First-principles data

compound, space group, case, functional, remark, result, measured
CaHgGe, Pnma, -, SCAN, -, density of states N(E) averaged over approximately EF ± 0.4 eV 0.268 states/eV per atom, -
HfPd9Ga2, P4/mmm, -, PBEsol, -, lowest Γ-point phonon frequency excluding acoustic modes (imaginary reported as negative) 68.31 cm-1, -
BaCd2, P6/mmm, -, PBEsol, -, calculated VBM–CBM gap 0.00 eV, -
rhombohedral Ga1 In4 Sb5, R-3m, P = 2 GPa, PBEsol, -, density of states N(E) averaged over approximately EF ± 0.2 eV 0.551 states/eV per atom, -
Cd2CoHgTe4, Pmm2, -, PBEsol, doubtful: it relaxed to a cell whose proportions differ from the given one's by over 8%, ΔHf -0.12 eV per atom, -
rhombohedral Ni4 Pt3, R3, -, EAM (force field), -, bulk modulus B0 206 GPa, -
rhombohedral Cl3 V1, R-3, -, LDA, -, atomic volume 20.0 Å3/atom, volume 22.62 Å³/atom (diffraction)
monoclinic Pb2 Te3, C2/c, -, HSE06, -, calculated VBM–CBM gap 0.77 eV, -
orthorhombic Ni1 Pd1, Cmcm, FM state, LAK, -, magnetic moment per atom 0.54 μ_B/atom, -
rhombohedral As2 Cd1 Cs4, R-3m, -, BLYP+D3(BJ), without LO-TO splitting, highest optical phonon frequency at Γ 243 cm-1, -
SnSi5CGe5, P3m1, -, LDA, doubtful: it includes the strain energy of another functional's geometry, ΔHf 0.26 eV per atom, -
rhombohedral Cd4 S1 Te3, R3m, -, PBEsol, -, VRH shear modulus G 14.31 GPa; E_Hill 38.77 GPa; second-order elastic constant C11 67.36 GPa; second-order elastic constant C12 33.94 GPa; second-order elastic constant C13 31.03 GPa, -
HfZr4N5, I4/mmm, +1.5% biaxial strain in the (110) plane, r²SCAN, -, atomic volume 12.2 Å3/atom, -
K2PbCd2Te4, C2/m, "+2% uniaxial strain along [100], other dimensions held", r²SCAN, -, strain energy 1.583 meV per atom; uniaxial normal stress (compression negative) 0.791 GPa, -
Sn3ZnS4, R-3m, -, r²SCAN, -, crystallographic density Dx 5.107 g/cm^3; avg. NN distance rNN 2.788 Å; a-axis lattice constant 3.974 Å; c lattice constant 39.21 Å; mean bond length between the S site and its 6 nearest neighbours 2.821 Å, -
Cs4RbCuSb2, R-3m, +1% uniaxial strain along [1-100], B3LYP, -, calculated VBM–CBM gap 1.55 eV, -
trigonal Co1 Cu1, P3m1, -, r²SCAN, -, density of states N(E) averaged over approximately EF ± 0.2 eV 0.417 states/eV per atom; mean magnitude of the group velocity on the Fermi surface 6.080 10⁵ m/s; spin polarization near the Fermi level -37.16 %; largest local magnetic moment (spin contribution) 1.927 Bohr magnetons, -
tetragonal Ag1 Sc4 Zr1, P4/mmm, biaxially strained by +0.8% in the (001) plane, r²SCAN+SOC, -, density of states N(E) averaged over approximately EF ± 0.2 eV 1.380 states/eV per atom, -
triclinic C16H12N8Se2, P-1, P = 4.5 GPa, rVV10, doubtful, orientationally averaged effective hole mass (harmonic average) 2.504 m0, -
tetragonal Ag4 O5 Te1, I4/m, -, SG4, -, density of states N(E) averaged over approximately EF ± 0.2 eV 0.264 states/eV per atom, -
tetragonal Ba1 Fe1 Ni1 O5 Y1, P4mm, -, N12-SX, doubtful, calculated VBM–CBM gap 0.00 eV, -
hexagonal Al1 Au2 Ca1, P63/mmc, -, SCAN, -, density of states N(E) averaged over approximately EF ± 0.2 eV 0.326 states/eV per atom, -
PbGe6S2Se5, C2/m, -, vdW-DF2, -, density of states N(E) averaged over approximately EF ± 0.4 eV 0.033 states/eV per atom, -
orthorhombic Se1 Si1 Sr3, Imma, -, TM, doubtful: it includes the strain energy of another functional's geometry, ΔHf -0.90 eV per atom, -